Q: What does HSE06+D3(BJ) give for W4TeS7 (Pm)?
A: The volume is 18.1 Å³ per atom.

Q: What does PBEsol give for BeZn3Se4 (P-43m)?
A: The volume is 20.9 Å³ per atom.

Q: What does MACE-MPA-0 (machine-learned potential) give for Sr2PbB3P3O15 (C2)?
A: The volume is 12.1 Å³ per atom.

Q: What does LDA give for ZnSiSbAs (I212121)?
A: The volume is 24.0 Å³ per atom.

Task: estimate the HSE06 result for Pb6S2Te3Se (C2).
Answer: volume 31.0 Å³ per atom

Q: What does PET-OMAD-S (machine-learned potential) give for Sc6IrTeSe (P-62c)?
A: The volume is 20.4 Å³ per atom.

Task: estimate the r2SCAN result for BaHfAs2O8 (C2/m).
Answer: volume 15.8 Å³ per atom

Q: What does PET-MAD-S 1.6 (machine-learned potential) give for Ga5PSb4 (Imm2)?
A: The volume is 27.0 Å³ per atom.

Q: What does PBEsol give for BaRh2In (R-3m)?
A: The volume is 25.1 Å³ per atom.

Task: estimate the PBEsol result for MgFe6Ge4 (R-3m).
Answer: volume 12.6 Å³ per atom

Q: What does r2SCAN give for CuInSnSe4 (Imma)?
A: The volume is 24.2 Å³ per atom.

Q: What does LDA give for UFeAs2 (P4/nmm) (remark: doubtful)?
A: The volume is 16.3 Å³ per atom.

Task: estimate the HSE06 result for Cu4In2SnSb (Pm).
Answer: volume 18.4 Å³ per atom

Task: estimate the r2SCAN result for Ac4CuAg3O4SeS3 (Cm).
Answer: volume 20.1 Å³ per atom

Q: What does PBEsol give for Ba3Pd4Zn4 (I-43m)?
A: The volume is 22.6 Å³ per atom.

Task: estimate the r2SCAN result for TiIrNi2Ge2 (P4mm).
Answer: volume 13.5 Å³ per atom

Q: What does PET-MAD-S 1.6 (machine-learned potential) give for Y2ScN3 (P-3m1)?
A: The volume is 13.6 Å³ per atom.

Q: What does r²SCAN+rVV10 give for Hf3N4 (C2/m)?
A: The volume is 13.0 Å³ per atom.
Experiment gives Hf3N4 (I-43d) a volume of 10.75 Å³/atom (diffraction).

Q: What does PET-OMat-S (machine-learned potential) give for HfZr6Ti5Fe2Se4 (Cm)?
A: The volume is 17.9 Å³ per atom.

Q: What does optB88-vdW give for Ca2BiF (P4/nmm)?
A: The volume is 24.3 Å³ per atom.

Q: What does PET-OMat-S (machine-learned potential) give for HfTiCoIn (P4mm)?
A: The volume is 17.5 Å³ per atom.

Q: What does r2SCAN give for PdTl2BrCl5 (I4mm)?
A: The volume is 26.9 Å³ per atom.

Q: What does PET-OMAD-S (machine-learned potential) give for Nb2Mo8CuPtAl4 (Cm)?
A: The volume is 15.1 Å³ per atom.

Task: estimate the HSE06 result for Rb4HClBr2 (P2/m).
Answer: volume 37.8 Å³ per atom

Task: estimate the BEEF-vdW result for Pt5Cu (Cmmm).
Answer: volume 15.4 Å³ per atom

Q: What does r2SCAN give for Na3FeSiCO7 (P2_1/m) (remark: not the ground state)?
A: The volume is 11.5 Å³ per atom.

Task: estimate the r2SCAN result for ScAg5 (F-43m).
Answer: volume 18.7 Å³ per atom

Task: estimate the r2SCAN result for CdHg4STe4 (Imm2).
Answer: volume 33.3 Å³ per atom

Task: estimate the r2SCAN result for CoCuPt2NiAl5 (Amm2).
Answer: volume 13.1 Å³ per atom

Task: estimate the PBEsol result for Ce2Ni2Sn (Immm).
Answer: volume 19.5 Å³ per atom

Q: What does r2SCAN give for Cu4Al3GaSe2Te6 (P1)?
A: The volume is 26.0 Å³ per atom.

Q: What does r2SCAN give for Li9Si2Ge (Immm)?
A: The volume is 14.5 Å³ per atom.